Computed values

AlInSi2O7 [C2] was studied in r²SCAN, where its mean distance from the In site to its 6 nearest neighbours equals 2.218 Å. HgS$_{8}$Zn$_{7}$ [P3m1] was studied in PBEsol (remark: without LO-TO splitting), where its highest zone-center phonon frequency equals 340 cm-1. Ge$_{2}$S$_{7}$Sc$_{2}$ [C2/m] was studied in mTASK, where its theoretical smallest direct gap equals 1.881 eV. Within PBE0+SOC, NbO$_{6}$PbTa [Cm] (remark: doubtful: it includes the strain energy of another functional's geometry) is found to have an energy of mixing from PbNb2O6 and PbTa2O6 in the C2/m structure of -1.676 meV/atom. CdMg$_{2}$O$_{4}$Zn [I-42m] (+2.4% equibiaxial strain in (001), other strain components zero) was studied in PBE0-1/3, where its theoretical band gap equals 4.31 eV. As$_{4}$HgMgSi$_{2}$ [I-4] was studied in M05-2X, where its theoretical band gap equals 3.62 eV. Fe$_{4}$Sn$_{3}$ [I4/mmm] was studied in r²SCAN, where its density of states within about 0.2 eV of the Fermi level equals 0.529 states/eV per atom, its spin polarisation near the Fermi level equals -41.73 % and its largest spin moment on one atom equals 2.804 μB. As measured, Cu2ZnSnSe4 (I-4) has a formation enthalpy of -0.50773 eV/atom (298 K, calorimetry from elements). wurtzstannite CZTSe was studied in r²SCAN, where its formation energy equals -0.46 eV/atom. Pd$_{10}$TaZr [C2/m] was studied in r²SCAN, where its density of states within about 0.4 eV of the Fermi level equals 0.458 states/eV per atom. Cu$_{2}$Ni [P-3m1] (ε_[11-20] = +0.75%, uniaxial) was studied in CHGNet 0.3.0 (machine-learned potential), where its volume equals 11.4 Å³/atom. Within PBEsol, AgAl$_{2}$Cu [Pmm2] is found to have a density of states within about 0.2 eV of the Fermi level of 0.192 states/eV per atom, a mean Fermi velocity of 8.301 10⁵ m/s, a shear modulus (Hill average) of 45.13 GPa, a Young's modulus (Hill average) of 119.8 GPa, a Drude plasma energy (mean over directions) of 5.947 eV and a resistivity times mean free path, ρλ (mean over directions) of 15.68 10⁻¹⁶ Ω m². Measurements on unstrained SrO2 (I4/mmm) find a volume of 13.76 Å³/atom (diffraction). Within PBEsol, SrO2 [Immm] (+2% uniaxial strain along [100]) is found to have a volume of 15.1 Å³/atom.